formula; symmetry; case; method; remark; volume [Å³/atom]; measured
Zr2AuZn; Cmmm; -; r2SCAN+rVV10; -; 18.8; -
Mo2RuNi; Pmmm; -; revTPSS; -; 13.7; -
cubic intermetallic Hf2NiAg; Fm-3m; -; r2SCAN; -; 17.7; -
tetragonal BeCN2; I-4m2; +1.5% biaxial strain parallel to (001); PBEsol; -; 9.6; -
monoclinic CsLiMgS2 (cesium lithium magnesium sulfide); C2/m; -; MACE-MPA-0 (machine-learned potential); -; 26.3; -
rhombohedral ScGaAl2N4 (scandium gallium aluminum nitride); R3m; -; SOGGA; -; 11.6; -
orthorhombic BrClO4Pb2Sb2; Amm2; -; PBEsol; -; 18.9; -
tetragonal GeTeTi; P4/nmm; -; MS-PBEl; -; 19.3; -
orthorhombic As2In4NP; Amm2; -; GFN1-xTB (tight binding); -; 24.5; -
tetragonal GeSe2; P4_12_12; -; r2SCAN; -; 27.9; -
tetragonal intermetallic MgTiPdIn; P4mm; -; PET-OMat-S (machine-learned potential); -; 18.6; -
TiNbC; Cm; -; r2SCAN+SOC; -; 13.6; -
Ir2CuZn; P4mm; +0.75% uniaxial strain along [100]; PBEsol; -; 13.3; -
cubic intermetallic HfWGa4; F-43m; -; HSE06; -; 15.7; -
orthorhombic intermetallic TiNb2Mo3; Cmm2; +1.2% biaxial strain parallel to (100); HSE06; -; 16.6; -
Sr3SSe2; Immm; -; r2SCAN; -; 29.8; -
CuAlSnTe4; I-4; -; HSE06; -; 31.8; -
rhombohedral intermetallic PtPd3; R-3m; -; SOGGA; -; 14.5; -
Cs2MgPbS4; I-42m; -; PBEsol+D3; -; 28.5; -
B4PAsSb2; R3m; -; LDA; -; 15.0; -
monoclinic Rb2BaThS4 (rubidium barium thorium sulfide); P2/m; -; PBEsol; -; 31.1; -
orthorhombic NiSi (nickel silicide); Pmmn; -; LDA; -; 11.1; NiSi (Pnma): volume 12.15 Å³/atom (diffraction)
rhombohedral C5Si3Ti2; R3m; -; PET-OMAD-S (machine-learned potential); -; 11.4; -
Mg3AlGaSe6; R3m; -1.5% uniaxial strain along [1-100]; r2SCAN+D3(BJ); -; 23.9; -
L12 AlTi3; -; -; LDA; -; 15.5; AlTi3 (P63/mmc): volume 16.72 Å³/atom (300 K, diffraction)
tetragonal intermetallic Pt4Cu; I4/m; -; PBEsol; -; 14.4; -
trigonal AsGeO6V; P312; -; PBEsol; -; 10.9; -
tetragonal rutile O2Sn; -; +1% biaxial strain parallel to (100); HSE06; -; 12.1; unstrained O2Sn (P42/mnm): volume 11.97 Å³/atom (diffraction)
rhombohedral intermetallic BaMgPdCd; R3m; -; r2SCAN+SOC; -; 28.5; -
FeGa2; Fm-3m; -; PBEsol; "not the ground state; doubtful"; 14.7; -
hexagonal intermetallic TaNiGa; P-62m; -; r2SCAN; -; 14.1; -
zinc-blende CdTe; F-43m; +2% biaxial strain parallel to (110); r2SCAN; -; 36.0; unstrained CdTe (F-43m): volume 34.01 Å³/atom (diffraction)